Ca₅As₃H (No. 193), -1% biaxial strain in the (0001) plane / GGA-PBEsol / electron band mass: 0.83 mₑ
MgZnO₂ (No. 8), Cm order with 50% unlike pairs / DFT-LDA (remark: doubtful: it includes the strain energy of another functional's geometry) / E_form: -2.29 eV atom⁻¹
Er₅Ni₂In (No. 140) / GGA-PBE / lattice constant a: 7.602 Å / c-axis lattice parameter: 13.28 Å [measured: a = 7.546, c = 13.233 Å (polycrystal, powder XRD)]
Cu₃PAs (No. 25) / GGA-PBE / mean atomic volume: 16.6 Å³/atom
tetragonal SrRuO₃ (No. 140), +0.8% biaxial strain in the (001) plane / GGA-PBEsol / mean atomic volume: 12.0 Å³/atom [measured: unstrained SrRuO3 (Pnma): volume = 12.08 Å³/atom (diffraction)]
SiGe (R-3m) / rev-vdW-DF2 / elastic stiffness constant C33: 162.0 GPa / elastic stiffness constant C44: 49.38 GPa
wurtzite BAs (No. 186) / GGA-PBE / mean atomic volume: 13.9 Å³/atom [measured: BAs (F-43m): volume = 13.63 Å³/atom (diffraction)]
KSbS₂ (No. 15), +2.25% shear strain between [001] and [010] / GGA-PBEsol / harmonic mean of the directional hole effective masses: 0.816 mₑ / strain energy: 0.291 meV per atom / shear stress component: 0.144 GPa
K₃InCl₆ (No. 225), at 4.5 GPa / r²SCAN / lattice constant a: 10.32 Å / crystal density: 2.691 g/cm3 / ⟨d_NN⟩: 2.712 Å / shortest bond length from K to its first coordination sphere: 2.714 Å / longest K–X distance (X = first-shell neighbor): 3.650 Å / ΔV/V_0: -13.72 %
HgGaS₂Cl (No. 10) / optB88-vdW (remark: doubtful: it relaxed to a cell whose proportions differ from the given one's by over 8%) / computed lowest direct bandgap: 0.713 eV
Sc2O3 (R-3) / r²SCAN (remark: doubtful: it includes the strain energy of another functional's geometry) / E_form: -3.79 eV atom⁻¹ [measured: Sc2O3 (Ia-3): formation enthalpy = -455.4 kcal/mol (298 K)]
SrCaAsI (Pmm2) / PBEsol+D3(BJ) / computed lowest direct bandgap: 1.058 eV
Mg₃CdSe₄ (No. 215) / GGA-PBE / crystal density: 3.772 g/cm3 / ⟨d_NN⟩: 2.607 Å / lattice constant a: 6.043 Å / mean bond length between the Se site and its 4 nearest neighbours: 2.617 Å
CoNi₄Si₁₀ (No. 139), -1% uniaxial strain along [100] / SevenNet-l3i5 (machine-learned potential) / mean atomic volume: 13.2 Å³/atom
SrCaZr₂O₆ (No. 65) / GGA-PBEsol (remark: doubtful) / harmonic mean of the directional hole effective masses: 1.259 mₑ
orthorhombic perovskite BaTiO₃, +3% uniaxial strain along [010], other dimensions held / GW (G₀W₀@PBE) / computed E_gap: 4.25 eV [measured: unstrained BaTiO3 (tetragonal, P4mm): band gap = 3.3 eV]